Task: estimate the GGA-PBEsol result for trigonal PbGeCSi(11-20) surface (P3m1) (3.8 Å slab).
Answer: calculated smallest direct gap 0.859 eV

Task: estimate the RPBE result for the (11-20) surface of CuTaO3 (R-3c) (7.8 Å film).
Answer: calculated smallest direct gap 1.409 eV
When bulk CuTaO3 (R-3c) is measured, the band gap is 2.23 eV (powder, diffuse reflectance).

Task: estimate the GGA-PBEsol result for tetragonal Cs2SnBrCl5(1 0 0) surface (I4mm) (3.7 Å slab).
Answer: calculated smallest direct gap 2.837 eV

Task: estimate the r²SCAN result for hexagonal cadmium sulphide(11-20) surface (4.1 Å slab).
Answer: calculated smallest direct gap 2.760 eV
Measurements on bulk CdS (P63mc) find a band gap of 2.4 eV (bulk).

Q: What does GGA-PBE give for orthorhombic Ge2N2O (Cmc21)?
A: The calculated smallest direct gap is 2.864 eV.

Task: estimate the GGA-PBEsol result for zinc-blende gallium antimonide (remark: doubtful: the gap is so narrow that the bands may be crossed or inverted).
Answer: calculated smallest direct gap 0.067 eV
In the lab, it shows a band gap of 0.75 eV (zincblende, 300 K).

Task: estimate the GGA-PBE result for the (100) surface of Sc3GaN4 (I4/mmm) (9.0 Å film).
Answer: calculated smallest direct gap 0.957 eV

Task: estimate the GGA-PBE result for the (100) surface of YZnAsO (P4/nmm) (5.9 Å film).
Answer: calculated smallest direct gap 0.352 eV
When bulk YZnAsO (P4/nmm) is measured, the band gap is 1.9 eV (optical).